{"formula": "Cs3O4F", "sg": "I4/mmm, No. 139", "case": "at 4 GPa", "xc": "PBEsol", "D(E) averaged from about 0.2 eV below to about 0.2 eV above EF [states/eV per atom]": 1.125}
{"formula": "Sr2FeAsO6", "sg": "I4/m", "case": "spins ferromagnetic", "xc": "LDA", "volume per atom [Å^3/atom]": 11.1}
{"formula": "cubic Mn3Ga", "sg": "Fm-3m", "xc": "PBEsol", "volume per atom [Å^3/atom]": 11.7}
{"formula": "orthorhombic iridium monosilicide", "case": "+4.5% uniaxial deformation along [010], cell otherwise fixed", "xc": "OFR2", "D(E) averaged from about 0.2 eV below to about 0.2 eV above EF [states/eV per atom]": 0.521, "strain energy Es [meV atom⁻¹]": 17.56, "σ (uniaxial, tension positive) [GPa]": 8.159}
{"formula": "Ni3Ag6Sn2Bi", "sg": "P3m1", "xc": "HSE06", "D(E) averaged from about 0.4 eV below to about 0.4 eV above EF [states/eV per atom]": 0.283}
{"formula": "U3Si (triuranium silicide)", "sg": "Pm-3m, No. 221", "experiment": "U3Si (I4/mcm): formation enthalpy = -100 kJ/mol (fluorine bomb calorimetry)", "xc": "HSE06", "enthalpy of formation [eV atom⁻¹]": -0.24}
{"formula": "Co-Pd-Ni compound Co2PdNi6", "sg": "C2/m, No. 12", "xc": "EAM (force field)", "polycrystalline shear modulus in the Voigt-Reuss-Hill approximation [GPa]": 69.09, "isotropic Young's modulus in the Voigt–Reuss–Hill (VRH) scheme [GPa]": 183.0, "Poisson's ratio (Voigt–Reuss–Hill average)": 0.325, "polycrystalline longitudinal elastic wave velocity vl [km/s]": 5.351, "polycrystalline shear wave velocity [km/s]": 2.727, "Debye temperature from elastic constants [K]": 403.7}
{"formula": "Rh-Co-Pt-Al compound RhCoPtAl", "sg": "Pmmm, No. 47", "case": "FM configuration", "xc": "r2SCAN", "remark": "doubtful: it relaxed to a cell whose proportions differ from the given one's by over 8%", "calculated band gap Eg [eV]": 0.00}
{"formula": "Mg3Ag4Al", "sg": "I4/mmm", "xc": "PBEsol", "D(E) averaged from about 0.2 eV below to about 0.2 eV above EF [states/eV per atom]": 0.224}
{"formula": "Ca2Si3O8", "sg": "C2/m, No. 12", "case": "(001)-plane biaxial strain: -1%", "xc": "PBEsol", "volume per atom [Å^3/atom]": 10.3}
{"formula": "Si (silicon)", "sg": "P43212, No. 96", "experiment": "Si (Fd-3m): volume = 20.02 Å³/atom (diffraction)", "xc": "Tersoff (force field)", "volume per atom [Å^3/atom]": 19.1}
{"formula": "In4ZrTe4 (indium zirconium telluride)", "sg": "P-1, No. 2", "xc": "N12", "enthalpy of formation [eV atom⁻¹]": -0.31}